formula  symmetry  method  remark  result  lab value
Ba5Bi3O  I4/mcm  r2SCAN+rVV10  -  B_0 29 GPa  -
RbBiS2  R-3m  HSE06 hybrid DFT  -  calculated lowest direct bandgap 2.46 eV  -
brownmillerite Sr2In2O5 (011)  -  GGA-PBEsol  -  γ_surf 1.10 J m⁻²  -
Fe2C  Pnnm  r2SCAN+DMFT at 600 K with a fixed double counting  -  relative change in resistivity for a tenfold reduction in the assumed scattering rate 13 %; paramagnetic DMFT electronic thermal conductivity at 600 K 14.1 W/m-K  -
CaAuIn  #62  the Boltzmann equation for a metal (r2SCAN, scaled by Ziman's formula, with PBEsol's spin-orbit correction)  -  ρ_ph(77 K) from Ziman's formula (r2SCAN, with any SOC correction) 6.71 μΩ·cm  -
Ca2Mn3O8  C2/m  Boltzmann equation in r2SCAN  without scattering by spins  κ_L anisotropy (max/min) at room temperature from the r²SCAN phonon BTE 1.63; 300 K lattice thermal conductivity (LTC) in the lowest-κ direction from r2SCAN Boltzmann transport calculations 11.93 W/m-K; average κ_L (r2SCAN, 300 K) 16.05 W/m-K  -
Y2AuTe  #63  r2SCAN+rVV10  -  mean free path above which phonons carry half of the heat at room temperature (Boltzmann transport, r²SCAN) 15.5 nm; four-phonon contribution to the total scattering rate of heat-carrying phonons at room temperature (BTE, r2SCAN) 10.4 %  -
CuIn5S8  #216  HSE06 hybrid DFT  -  calculated E_gap 1.09 eV  CuIn5S8 (alloy, Fd-3m): band gap 1.28 eV (300 K, photoresponse edge of a surface barrier)
RbCu2TaSe4  Ama2  r2SCAN meta-GGA  -  high-frequency dielectric constant 5.45  -
YCo  Pm-3m  r2SCAN meta-GGA  -  maximum local magnetic moment 1.44 Bohr magnetons; saturation magnetization 0.00 T; absolute value of the spin polarization at E_F 0.00 %; lowest energy among non-FM spin configurations, referenced to FM -19 meV per magnetic atom  YCo (amorphous): saturation moment per atom 0.3 μB (film, 4.2 K)
scheelite-type rubidium pertechnetate  -  HSE06 hybrid DFT  -  calculated E_gap 4.93 eV  -
thiogallate-type cadmium aluminum selenide  -  r2SCAN+rVV10  -  mass density 4.48 g/cm^3; formation energy with respect to competing phases -21 meV per atom; cohesive energy per atom 3.76 eV per atom  density 4.54 g/cm³ (defect chalcopyrite)
Fe7Co (11-23)  #166  r2SCAN meta-GGA  -  vacuum work function 4.22 eV  -
alpha-calcium pentafluoroaluminate  -  G0W0 from r2SCAN, before the exciton  -  calculated G₀W₀ quasiparticle gap (excitonic effects neglected) 12.48 eV  -
Sr3MoO6  #36  HSE06 hybrid DFT  -  calculated lowest direct bandgap 2.83 eV; calculated band gap with SOC 2.79 eV  -
lithium rubidium molybdate (RbLiMoO4)  #9  r2SCAN meta-GGA  -  E_form -2.31 eV per atom  -